Within CAM-B3LYP, tetragonal CdHg2SnTe4 (I-4, #82) is found to have a calculated smallest direct gap of 3.822 eV.

Within PET-OMAD-S (machine-learned potential), tetragonal YPtAu2 (P4/mmm, #123) is found to have a bulk modulus of 143 GPa.

Within rev-vdW-DF2, tetragonal Sc2AlGa (P4/mmm, #123) (constrained to the Sc2ZnGa lattice) is found to have a density of states within about 0.2 eV of the Fermi level of 0.414 states/eV per atom and a mean Fermi velocity of 3.797 10⁵ m/s.

Within HSE06 hybrid DFT, tetragonal In4AsPSb2 (I-4, #82) (+1% [001] uniaxial strain) is found to have a volume of 30.9 Å³ per atom.

Within SevenNet-0 (machine-learned potential), monoclinic InAl3AsSb3 (Cm, #8) (remark: without LO-TO splitting) is found to have a highest zone-center phonon frequency of 297 cm⁻¹.

orthorhombic PdB (Cmcm, #63) (constrained to the NiB lattice) was studied in DFT (PBEsol), where its calculated band gap equals 0.00 eV.

Within HSE06 hybrid DFT, orthorhombic CaAgZn2Al (Imm2, #44) (constrained to the SrAgZn2Al lattice) is found to have a calculated band gap of 0.00 eV.

tetragonal ScPtCd (I4mm, #107) (constrained to the ScPtAu lattice) was studied in HSE06 hybrid DFT, where its calculated band gap equals 0.00 eV.

cubic PtCu3 (Pm-3m, #221) ((001)-plane biaxial strain: +1.2%) was studied in DFT-LDA (remark: doubtful), where its mean Fermi velocity equals 5.637 10⁵ m/s.

Fr2ZnF5 (P4/mmm) (-1% uniaxial strain along [110]) was studied in optB88-vdW (remark: doubtful: the average over energy may be far from the value at the Fermi level itself, and can even change the other way), where its density of states within about 0.2 eV of the Fermi level equals 0.895 states/eV per atom.

Within WC, tetragonal Cu2IrZn (P4/mmm, #123) is found to have a density of states within about 0.2 eV of the Fermi level of 0.485 states/eV per atom and a mean Fermi velocity of 5.112 10⁵ m/s.

4H-SnSe2 (P63mc) was studied in rVV10, where its volume equals 27.0 Å³ per atom. In the lab, SnSe2 (P-3m1) shows a volume of 25.74 Å³/atom (diffraction).